Calculated properties

PBE run on lead zinc nitride PbZn2N2 in P-3m1, no. 164 finished: bulk elastic modulus = 109 GPa
r2SCAN+D3(BJ)-ATM run on scandium aluminum oxide ScAlO3 in R3c, no. 161 finished: bulk elastic modulus = 198 GPa [lab value: ScAlO3 (GdFeO3-type perovskite, Pnma): bulk modulus = 218 GPa (isothermal, from high-pressure compression)]
PBEsol run on Au in Fm-3m finished: bulk elastic modulus = 176 GPa [lab value: bulk modulus = 171 GPa (fcc, 298 K, from elastic constants)]
PET-OMat-S (machine-learned potential) run on Pt-Cu-Al compound PtCu4Al5 in C2/m, no. 12 finished: bulk elastic modulus = 119 GPa
MACE-MPA-0 (machine-learned potential) run on C1 Ge3 in P-4m2, no. 115 (remark: doubtful: it relaxed to a cell whose proportions differ from the given one's by over 8%) finished: bulk elastic modulus = 132 GPa
revTPSS run on cubic BaTiO3 in Pm-3m finished: bulk elastic modulus = 174 GPa [lab value: bulk modulus = 200 GPa (cubic perovskite)]
r²SCAN run on chalcopyrite ZnGeAs2 finished: bulk elastic modulus = 71 GPa
PET-OMat-S (machine-learned potential) run on palladium nickel silicide PdNi3Si4 in Pm, no. 6 finished: bulk elastic modulus = 158 GPa
PET-OMat-S (machine-learned potential) run on Ni in Fd-3m, no. 227 finished: bulk elastic modulus = 183 GPa [lab value: Ni (fcc, Fm-3m): bulk modulus = 190 GPa]
PET-OMat-S (machine-learned potential) run on Mn-Fe-Ni compound MnFeNi2 in Pmmm, no. 47 (remark: not the ground state; doubtful: it relaxed to a cell whose proportions differ from the given one's by over 8%) finished: bulk elastic modulus = 130 GPa
r²SCAN run on NiAs-type AlAs in P6_3/mmc, no. 194 finished: bulk elastic modulus = 94 GPa [lab value: bulk modulus = 73 GPa (NiAs type, high-pressure phase, extrapolated to zero pressure, EDXD)]
PBEsol run on Be in P6_3/mmc, no. 194 finished: bulk elastic modulus = 124 GPa [lab value: bulk modulus = 115 GPa (hcp, powder, 300 K, X-ray diffraction under compression)]
SevenNet-0 (machine-learned potential) run on Mo6PtAl in Pm-3 finished: bulk elastic modulus = 256 GPa
PBE run on cadmium tin telluride Cd3SnTe4 in P4/mmm, no. 123 finished: bulk elastic modulus = 45 GPa
PET-OMat-S (machine-learned potential) run on ordered Sr0.5Ca0.5S in P4/mmm, no. 123 finished: bulk elastic modulus = 50 GPa
MACE-MPA-0 (machine-learned potential) run on ordered PbHf0.5Ti0.5O3 in Imm2, no. 44 finished: bulk elastic modulus = 116 GPa
MACE-MPA-0 (machine-learned potential) run on ordered In0.2Ga0.8P0.8Sb0.2 in R3m, no. 160 finished: bulk elastic modulus = 66 GPa
SevenNet-l3i5+D3(BJ) (machine-learned potential) run on indium aluminum nitride In2AlN3 in Immm, no. 71, using the Sc2AlN3 cell parameters finished: bulk elastic modulus = 321 GPa
PBE run on CdZnSSe in R3m finished: bulk elastic modulus = 55 GPa
PET-OMAD-S (machine-learned potential) run on C5 Ge3 in P-43m, no. 215 finished: bulk elastic modulus = 220 GPa
PET-MAD-S 1.6+D3(BJ) (machine-learned potential) run on ordered Ga0.5Al0.5P in P3m1, no. 156, using the GaAlAs2 cell parameters finished: bulk elastic modulus = 52 GPa
PET-OMAD-S+D3(BJ) (machine-learned potential) run on ordered Mg0.5Zn0.5Se in P3m1, no. 156 finished: bulk elastic modulus = 56 GPa
PBE run on C1b MnPtSb finished: bulk elastic modulus = 110 GPa
Stillinger-Weber (force field) run on ordered Hg0.25Zn0.75S0.5Se0.5 in P3m1, no. 156 finished: bulk elastic modulus = 75 GPa